Calculations on LaTaO4 [P21] with HSE06 yield a computed energy gap of 4.08 eV.
Calculations on a sheet of ScBCO with GGA-PBEsol (remark: doubtful) yield a valence band maximum below the vacuum level of 4.69 eV.
Calculations on rhombohedral Hg5STe4 [No. 160] with Stillinger-Weber (force field) (remark: without LO-TO splitting) yield an ω_max(Γ) of 312 cm-1.
With AM05, we obtain for orthorhombic Ag2PdO2 [No. 71] (+1.5% shear, axes [010] and [001]) a total energy per atom referenced to zero strain of -0.043 meV per atom and a τ of -0.067 GPa.
Calculations on rhombohedral MgCd3Zn3Se7 [No. 160] ((0001)-plane biaxial strain: +4.5%) with LDA yield a V/N of 26.2 Å^3/atom.
Calculations on La2WO6 [P212121] (+2% uniaxial strain along [010], other dimensions held) with SevenNet-0 (machine-learned potential) yield a total energy per atom referenced to zero strain of 2.944 meV per atom and a tension-positive uniaxial stress of 3.061 GPa.
Calculations on tetragonal La2CuAl [No. 123] (under uniaxial strain of -0.5% in the [001] direction) with vdW-DF-cx yield a V/N of 24.8 Å^3/atom.
With rev-vdW-DF2, we obtain for monoclinic W4SSe6Te [No. 8] ((100)-plane biaxial strain: -2.25%) a V/N of 20.2 Å^3/atom.
With LDA+U, we obtain for cubic ZnF2 [No. 225] a computed direct band gap of 5.297 eV. In the lab, ZnF2 (P42/mnm) shows a band gap of 7.0 eV.
Calculations on trigonal MgCdNF [No. 156] ((0001)-plane biaxial strain: +1.5%) with PET-OMat-S (machine-learned potential) yield a total energy per atom referenced to zero strain of 2.564 meV per atom and an average in-plane stress (tensile positive) of 1.654 GPa.
With PET-OMat-S+D3(BJ) (machine-learned potential), we obtain for TiSnS3Se [P3m1] (-4.5% biaxial strain in the (0001) plane, other dimensions held) a total energy per atom referenced to zero strain of 46.16 meV per atom and an average in-plane stress (tensile positive) of -8.446 GPa.
Calculations on trigonal Ga2AlAs3 [No. 156] ((0001)-plane biaxial strain: -1.2%) with GGA-PBEsol yield an out-of-plane strain normal to (0001) of 0.512 %.
With MACE-MPA-0 (machine-learned potential), we obtain for hexagonal CuIO3 [No. 173] (remark: doubtful: it relaxed to a cell whose proportions differ from the given one's by over 8%) a V/N of 15.7 Å^3/atom.
With MACE-MPA-0 (machine-learned potential), we obtain for tetragonal BaFe2PbO6 [No. 123] a lowest Γ-point phonon frequency excluding acoustic modes (imaginary reported as negative) of -70.04 cm-1.
Calculations on cuprite Cu2O ((001)-plane biaxial strain: +4.5%) with GGA-PBE yield a lowest Γ-point phonon frequency excluding acoustic modes (imaginary reported as negative) of 60.76 cm-1.
Calculations on In2NP [P-6m2] with rev-vdW-DF2 yield an enthalpy of formation of 0.69 eV atom⁻¹.
With r²SCAN+rVV10, we obtain for TiS2 [P-3m1] (+1.5% biaxial strain in the (0001) plane) a total energy per atom referenced to zero strain of 4.373 meV per atom and an average in-plane stress (tensile positive) of 2.646 GPa.
Calculations on hexagonal Ni2Ge [No. 194] (at p = 15 GPa) with rVV10 yield a density of states N(E) averaged over approximately E_F ± 0.2 eV of 0.559 states/eV per atom.
With GGA-PBE, we obtain for trigonal TiSiC2 [No. 156] (remark: without LO-TO splitting) an ω_max(Γ) of 816 cm-1.
With PET-OMAD-S (machine-learned potential), we obtain for B2NP [R3m] (+1.5% biaxial strain in the (0001) plane) a total energy per atom referenced to zero strain of 5.394 meV per atom and an average in-plane stress (tensile positive) of 6.541 GPa.
Calculations on hexagonal Zn2SSe [No. 186] ((0001)-plane biaxial strain: +2%) with GGA-PBE yield a lowest Γ-point phonon frequency excluding acoustic modes (imaginary reported as negative) of 47.57 cm-1.
Calculations on cubic Gd2Ge2O7 [No. 227] with PBE+U yield a magnetic moment per atom of 0.00 μB per atom.
Calculations on a 2D sheet of HfO2 (biaxially strained in plane by -1.2%) with GGA-PBE (remark: without LO-TO splitting) yield an ω_max(Γ) of 556 cm-1.
With PET-OMat-S+D3(BJ) (machine-learned potential), we obtain for orthorhombic GaAlAsSb [No. 25] (uniaxial [100] strain of -2.25%, laterally clamped) a total energy per atom referenced to zero strain of 4.819 meV per atom and a tension-positive uniaxial stress of -2.688 GPa.
Calculations on phenacite-type Ge3N4 (input structure in space group P63/m) with PET-MAD-S 1.6+D3(BJ) (machine-learned potential) yield an enthalpy of formation of -0.24 eV atom⁻¹. Experimentally, Ge3N4 (phase not stated) has a formation enthalpy of -65.3 kJ/mol (298 K).
Calculations on cubic Au [No. 225] with GGA-PBE yield an elastic stiffness c44 of 28.67 GPa, a ν_VRH of 0.432, a v_L (polycrystal) of 3.040 km/s, a transverse elastic wave velocity in the polycrystal of 1.050 km/s and an elastic Debye temperature θ_D of 135.3 K. Experimentally, it has a C44 of 42 GPa (fcc, 298 K), a Poisson's ratio of 0.44 (293 K), a longitudinal speed of sound of 3.24 km/s (polycrystal, 295 K), a transverse speed of sound of 1.176 km/s (298 K, quasi-isotropic) and a Debye temperature of 162 K (calorimetric, limit T to 0 K).
Calculations on orthorhombic SnGa2O4 [No. 40] (+2.25% shear, axes [001] and [100]) with GGA-PBEsol yield a total energy per atom referenced to zero strain of 0.792 meV per atom and a τ of 0.768 GPa.
Calculations on tetragonal Mg3ZnO4 [No. 123] (at p = 2.5 GPa) with GGA-PBE yield a V/N of 9.7 Å^3/atom.
Calculations on orthorhombic CdSeO3 [No. 62] (+2.25% shear, axes [010] and [100]) with GGA-PBEsol yield a total energy per atom referenced to zero strain of 0.422 meV per atom and a τ of 0.429 GPa.
Calculations on CsCl-type TlI with LDA yield a G_Hill of 11.46 GPa, a polycrystalline Young's modulus (Hill) of 30.22 GPa, a ν_VRH of 0.318, a v_L (polycrystal) of 2.318 km/s and a transverse elastic wave velocity in the polycrystal of 1.197 km/s.
Calculations on rhombohedral TlCu3O2 [No. 166] with GGA-PBE yield a CBM effective mass of 0.27 m0.
With GGA-PBEsol, we obtain for monoclinic MoCrC2S2 [No. 10] an enthalpy of formation of 0.46 eV atom⁻¹.